First-principles data

Calculations on NaRbO (space group P4/nmm) with HSE06 yield a magnetization M of 0.0 Bohr magnetons per atom.

Calculations on Ir4UGd (space group F-43m) with r2SCAN yield a mass density of 17.97 g/cc, a decomposition energy (negative if stable) of 19 meV/atom, a cohesive energy of the solid of 7.06 eV/atom and a N(E_F) of 0.86 per eV per atom.

Calculations on ScSrLiF6 (space group P-31c) with r2SCAN yield a formation energy per atom of -4.0 eV/atom.

With PBEsol, we obtain for Na2KSb (space group Fm-3m) (compare: mixture) a volume V from the PBE functional revised for solids (PBEsol) of 28.37 Å3/atom and a formation energy calculated with the PBEsol functional of -0.443 eV/atom.

Calculations on AcTeI (space group P4/nmm) with HSE06 yield a calculated energy gap of 1.4 eV.

Calculations on BiY3O4Cl4 (space group R3m) with r²SCAN+rVV10 yield a magnetization M of 0.0 Bohr magnetons per atom.

With r²SCAN+rVV10, we obtain for Fe2O3(OH) (space group C2/m) a mean atomic volume of 9 Å3/atom.

Calculations on Li2IrAl (space group F-43m) with PBE yield a formation energy per atom of -0.5 eV/atom.

With r²SCAN+rVV10, we obtain for spinel manganese thiochromite (space group Fd-3m) a formation energy per atom of -1.1 eV/atom.

Calculations on SnS (space group P213) with r2SCAN yield a bulk modulus of 23 GPa. In experiments on SnS (alpha), the bulk modulus is 36.6 GPa.

With r²SCAN+U, we obtain for Mn2KO3 (space group Immm) a formation energy per atom of -1.9 eV/atom.

With G0W0 with spin-orbit coupling, we obtain for rhombohedral BiI3 (space group R-3) a calculated energy gap of 2.3 eV. Experiment gives it an optical gap of 2.06 eV (the lowest bright exciton, at 50 K, by optical reflectance, on a single crystal).

With HSEsol, we obtain for SnBaCs2I6 (space group P4/mmm) a calculated energy gap of 2.0 eV.

Calculations on Zn5ClO31N9 (space group P1) with HSE06 yield a calculated energy gap of 4.5 eV.

With r²SCAN+rVV10, we obtain for Bi2SrTe4 (space group R-3m) a bulk modulus of 30 GPa.

With a study of an altermagnet's splitting in HSE06 (with r²SCAN's k-mesh correction), we obtain for Mo2KCl5F2 (space group C2) (remark: from a coarse k-mesh) an average altermagnetic splitting ⟨ΔE⟩ from HSE06 of 0.023 eV.

With r²SCAN+U+rVV10, we obtain for SrCrO2 (space group Cmcm) a mean atomic volume of 14 Å3/atom.

With r2SCAN, we obtain for Na5CaSiP (space group P-6m2) a formation energy per atom of -0.3 eV/atom.

Calculations on MgHAsO4 (space group P2_1/c) with HSE06 yield a calculated energy gap of 4.3 eV.

Calculations on Ta2WOs (space group P42/mmc) with PBE yield a formation energy per atom of -0.2 eV/atom.

With G0W0 with the Wannier-Mott model (from r²SCAN), we obtain for InLuN2 (space group R-3m) a lowest direct exciton energy (G0W0+BSE) of 2.71 eV.

Calculations on SnMn2CsS6 (space group Cmcm) with PBE yield a calculated energy gap of 0.1 eV.

With TASK, we obtain for neptunium tetrafluoride (space group I422) a calculated smallest vertical gap minus fundamental gap at the TASK level of 0.17 eV.

With r²SCAN+rVV10, we obtain for Mg4Ni2Be (space group I4/mmm) a mean atomic volume of 17 Å3/atom.

Calculations on V9Mn2K2O17 (space group P1) with r²SCAN+U yield a mass density of 4.14 g/cc and a decomposition energy (negative if stable) of 26 meV/atom.

Calculations on ZnSr2O2Cl2 (space group I4/mmm) with an optimally tuned hybrid (PBE-based) yield a tuned short-range exact-exchange admixture of 24.5 % and a spread of the Wannier function used for tuning of 1.24 Å².

Calculations on Ce5Pa (space group I41/amd) with r2SCAN yield a formation energy per atom of 0.0 eV/atom.

With r2SCAN, we obtain for AgLa2O4 (space group I4/mmm) a formation energy per atom of -2.7 eV/atom.

With PBE, we obtain for ordered Ge0.5Si0.5O2 (space group P3_121) a mean atomic volume of 14 Å3/atom.

With r2SCAN, we obtain for NiCoSi (space group P6_3/mmc) a largest site-resolved magnetic moment of 0.92 μB, a μ_0M_s of 0.00 T, an absolute spin polarisation at the Fermi level of 0.0 % and a magnetic energy difference ΔE = E_other − E_FM (lowest-energy other order) of -21.1 meV per magnetic atom.

With r2SCAN, we obtain for PtBF5 (space group P4/n) a magnetization M of 0.0 Bohr magnetons per atom.

With PBE, we obtain for cesium iodide (space group Cmcm) a mass density of 3.90 g/cc, a decomposition energy (negative if stable) of 32 meV/atom and a cohesive energy of the solid of 2.55 eV/atom. As measured, CsI (Pm-3m) has a cohesive energy of 534 kJ/mol (heats of formation). As measured, CsI (cubic, Pm-3m) has a density of 4.51 g/cm³ (298 K).